DFT results

Compound & Symmetry & measured & Method & Result \\
\hline
YCrNbO7 & P21/c & - & r2SCAN+rVV10 & calculated min. direct gap 2.75 eV \\
ordered Hg₀.₅Zn₀.₅I & I4̄m2, No. 119 & - & HSE06 hybrid DFT & calculated min. direct gap 3.23 eV; calculated band gap with SOC 3.04 eV \\
ZrSeS & P2/m, No. 10 & ZrSeS (alloy, P-3m1): band gap = 1.32 eV (optical absorption) & HSE06 hybrid DFT & calculated min. direct gap 1.38 eV; calculated band gap with SOC 1.02 eV \\
GdRuO₃ perovskite & - & - & HSE06 hybrid DFT & calculated min. direct gap 1.78 eV \\
SrLaCuN₂ & Pnma, No. 62 & - & r2SCAN meta-GGA & calculated min. direct gap 1.15 eV \\
CaIrO3F & Pc & - & r2SCAN meta-GGA & calculated min. direct gap 0.75 eV \\
LaV₃O₆ & C2/m, No. 12 & - & HSE06 hybrid DFT & calculated min. direct gap 2.52 eV; density ρ 5.03 g/cm3 \\
B2O3 & Fdd2 & - & HSE06 hybrid DFT & calculated min. direct gap 8.68 eV \\
Al(NO₃)₂F & P4bm, No. 100 & - & r2SCAN+rVV10 & calculated min. direct gap 4.28 eV \\
Cu2NiWO5 & P21/m & - & r2SCAN+U & calculated min. direct gap 1.62 eV \\
Pb₅HfO₈ & P2/m, No. 10 & - & HSE06 hybrid DFT & calculated min. direct gap 2.65 eV \\
Sr₂Mn₂P₂NH & Cmcm, No. 63 & - & HSE06 hybrid DFT & calculated min. direct gap 1.77 eV \\
Th2HfZr3Se6S6 & P-1 & - & HSE06 hybrid DFT & calculated min. direct gap 1.41 eV; calculated band gap with SOC 1.18 eV \\
LiAlSnSe₄ & I4̄, No. 82 & - & HSEsol & calculated min. direct gap 2.58 eV \\
BaSi(PO₄)₂ & C2/m, No. 12 & - & HSE06 hybrid DFT & calculated min. direct gap 7.55 eV \\
LiAgAl₂Te₄ & Pc, No. 7 & - & HSE06 hybrid DFT & calculated min. direct gap 2.80 eV \\
Sc4AlN5 & Pmn21 & - & r2SCAN meta-GGA & calculated min. direct gap 0.64 eV \\
GaNbWO₆ & Cmmm, No. 65 & - & r2SCAN meta-GGA & calculated min. direct gap 0.37 eV \\
sodium tetratungstate & P1̄, No. 2 & - & r2SCAN meta-GGA & calculated min. direct gap 3.10 eV \\
MnVBO4 & Pnma & - & HSE06 hybrid DFT & calculated min. direct gap 2.52 eV; density ρ 4.54 g/cm3; energy relative to the most stable decomposition products 59 meV per atom \\
Gd3Y13O24 & P1 & - & HSE06 hybrid DFT & calculated min. direct gap 5.54 eV \\
Li3As & P63/mmc & - & HSE06 hybrid DFT & calculated min. direct gap 2.54 eV \\
ordered Ga₀.₇₅Al₁.₂₅O₃ & P1̄, No. 2 & - & r2SCANh & calculated min. direct gap 6.30 eV; density ρ 5.03 g/cm3; energy relative to the most stable decomposition products 16 meV per atom \\
Mg₆Sn₅P₁₂ & I4̄3m, No. 217 & - & HSE06 hybrid DFT & calculated min. direct gap 1.13 eV; calculated band gap with SOC 0.99 eV \\